DFT results

MoSiC2 (P3m1, no. 156), point defect Al_Si (site 2 of 2), 1 out of 8 | r²SCAN | density of states within about 0.4 eV of the Fermi level 0.400 states/eV per atom
Li2CuO2 (lithium cuprate) (Immm, no. 71), (010) surface plane, 5.5 Å thick layer | GGA-PBEsol | work function 3.3 eV
SiGe2N4 (P21/m), (010) surface, 7.6 Å film | HSE06@PBE | ionization energy 6.7 eV
CaMg2S3O12 (P63/m, no. 176) | SevenNet-l3i5 (machine-learned potential) | volume 13 Å³/atom
Ni3Sn3Bi (Cm, no. 8) | LDA (remark: doubtful: it includes the strain energy of another functional's geometry) | energy of formation -0.2 eV/atom
ordered In0.75Ga0.25Se (P3m1, no. 156), point defect Sn_Ga, 1 out of 4 | PBE+D3 (remark: doubtful: the moment doesn't fit the electron count, so bands are partly filled on this k-mesh) | net spin moment of the cell 0.556 μB | largest spin moment on one atom 0.109 μB
4H-tin disulfide (P63mc, no. 186), nanosheet, 2 layers thick | LDA | calculated smallest direct gap 1.491 eV; vs expt.: bulk SnS2 (CdI2 type (C6), P-3m1): smallest direct gap 2.88 eV (direct transition, optical absorption)
ordered Mg0.2Cd0.8S0.8Te0.2(100) (I-4m2, no. 119), 4.3 Å thick layer | GGA-PBE | surface energy 0.3 J/m2
silver subfluoride (Ag2F), (11-20) surface plane, 7.4 Å thick layer | GGA-PBEsol | mean distance to the nearest neighbour 2.412 Å | distance between the film's outermost nuclei 6.039 Å | shortest distance between two atoms 2.393 Å
B1 magnesium oxide(110), 9.0 Å thick layer | LDA | electron affinity 3.0 eV; vs expt.: MgO (rocksalt, Fm-3m): electron affinity 0.85 eV (300 K)
BiPO4 (bismuth phosphate) (Cmcm, no. 63), (001) surface plane, 10.8 Å thick layer | HSE06@PBE | calculated smallest direct gap 5.441 eV
KAlTi2O6(110) (Amm2, no. 38), 6.4 Å thick layer | GGA-PBEsol | ionization energy 3.9 eV
SrPtSb (P-6m2, no. 187), at a (0001) biaxial strain of +0.75%, indices referred to the ordered structure's axes | GGA-PBEsol | lattice constant a 4.545 Å | lattice constant c 4.395 Å; vs expt.: unstrained SrPtSb (ordered AlB2 type, P-6m2): a = 4.504, c = 4.507 Å
Na3LiI4 (P-43m), Mg substituting for Li, 1 in 4 | PBEsol+D3(BJ) (remark: doubtful: the moment doesn't fit the electron count, so bands are partly filled on this k-mesh) | net spin moment of the cell 0.750 μB | largest spin moment on one atom 0.332 μB
TiSnS2Se2 (P2/m, no. 10), nanosheet, 1-layer-thick film | LDA | cleavage energy 0.3 J/m2
Sr2CuO3 (Immm), (001) surface, 19.1 Å film | r²SCAN (remark: doubtful: it includes the strain energy of another functional's geometry) | surface energy 0.7 J/m2
α-cadmium sulfate, point defect Cu_Cd, 1 out of 4 | r²SCAN (remark: doubtful: it includes the strain energy of another functional's geometry) | substitution energy 2.6 eV
InGaP2N4O2 (P1) | GGA-PBEsol | volume 12 Å³/atom
zincblende aluminum arsenide(110) (F-43m, no. 216), 12.2 Å thick layer | GGA-PBEsol | calculated band gap 1.0 eV; vs expt.: bulk AlAs (cubic, F-43m): band gap 2.16 eV (indirect)
Si9C (R3m), N substituting for C, 1 in 4 | GGA-PBEsol | substitution energy -1.9 eV
In2AlP2Sb(11-20) (P-3m1, no. 164), 7.6 Å thick layer | GGA-PBEsol (remark: doubtful) | density of states within about 0.2 eV of the Fermi level 0.233 states/eV per atom
Ru3IrO8 (Pmmm), Sb substituting for Ru (site 1 of 3), 1 in 6 | GGA-PBE | lattice constant a 3.160 Å | lattice constant b 6.448 Å | lattice constant c 6.455 Å | mean distance from the doped site to its 6 nearest neighbours 2.023 Å | change in volume per atom 2.166 %
AlCl3, Se substituting for Cl in a sheet, under +1% of biaxial strain in its plane, 16.7% Se | PBEsol+D3(BJ) (remark: doubtful) | electron affinity 6.3 eV
Nb2C (diniobium carbide) (P-3m1, no. 164), (11-20) surface plane, 4.7 Å thick layer | PET-OMat-S (machine-learned potential) | surface energy 2.8 J/m2
InSbTe3, neutral point defect v_Te (next to 3 In and 3 Sb) in a sheet, 20-site supercell | r²SCAN (remark: doubtful) | work function 4.4 eV
CuCrS2 (copper chromium disulfide) (R3m, no. 160) | r²SCAN | lattice constant a 3.513 Å | lattice constant c 18.34 Å; vs expt.: a = 3.48, c = 18.68 Å (layered rhombohedral R3m, powder XRD)
alpha-calcium pentafluoroaluminate, neutral point defect O_i, 28-atom cell, chemical potentials of the pure elements | LAK (remark: doubtful: it includes the strain energy of another functional's geometry) | defect formation energy 2.6 eV
GeSc2Se2Te2(010) (Imm2, no. 44), 8.7 Å thick layer | GGA-PBE | electron affinity 4.2 eV
CdPd11Au6In6Sn6 (P31m, no. 157) | GGA-PBEsol | density of states within about 0.4 eV of the Fermi level 0.369 states/eV per atom
Pd5Ni(10-10) (P-3m1, no. 164), 9.6 Å thick layer | r²SCAN | work function 4.8 eV
CrGaO3 (R3c, no. 161), point defect Ge_Ga, 12.5% Ge-doped | GGA-PBEsol | net spin moment of the cell 24.93 μB | largest spin moment on one atom 2.493 μB
MgCdZn2O4 (Amm2), (010) surface, 11.8 Å film | LDA (remark: doubtful: it includes the strain energy of another functional's geometry) | surface energy 2.6 J/m2